GW (G0W0@r²SCAN) predicts that InS (indium monosulfide) [Pnnm] (start: r²SCAN) has a calculated band-gap energy of 2.36 eV. When InS (Pnnm) is measured, the band gap is 2.11 eV (orthorhombic, single crystal, 10 K, optical absorption).
DD-r²SCANH with spin-orbit coupling gives Zr<sub>2</sub>ScNaS<sub>6</sub> [P-31m] a calculated band-gap energy of 2.46 eV.
DFT-r2SCAN gives Sn<sub>2</sub>Mn<sub>6</sub>B [P-62m] a calculated band-gap energy of 0.00 eV.
DFT-HSE06 predicts that TiAlLaSrO<sub>6</sub> [P4mm] has a calculated band-gap energy of 3.24 eV.